DFT results

HSE06 predicts that Mn2MgSb2 [P-3m1] has a calculated electronic band gap of 0.98 eV.

HSE06 gives Cu2CsCl3 [Cmcm] a calculated electronic band gap of 3.66 eV. Experimentally, Cu2CsCl3 (Cmcm) has an optical gap of 4.33 eV (film, 90 K, optical absorption).